tetragonal VTaSi (vanadium tantalum silicide) (space group P4/nmm, No. 129), on the lattice of HfTaSi; r2SCAN; density of states within about 0.2 eV of the Fermi level 0.864 states/eV per atom; Drude plasma energy (mean over directions) 3.444 eV; Drude plasma energy (in the basal plane) 3.867 eV; Drude plasma energy (along c) 2.384 eV; resistivity times mean free path, ρλ (mean over directions) 13.89 10⁻¹⁶ Ω m²; resistivity times mean free path, ρλ (in the basal plane) 11.80 10⁻¹⁶ Ω m²
brookite (TiO2); PBEsol; volume 10.6 Å³ per atom [experiment: volume = 10.72 Å³/atom (diffraction)]
rhombohedral TaNbTi2C3 (tantalum niobium titanium carbide) (space group R3m, No. 160); WC; calculated band gap 0.00 eV
monoclinic ScNbO4 (scandium niobium oxide) (space group C2/c, No. 15), on the lattice of LuNbO4; PBEsol; lowest optical phonon at the zone centre (negative if imaginary) 103.9 cm⁻¹; mean electronic relative permittivity 5.580; long-wavelength refractive index (mean over directions) 2.362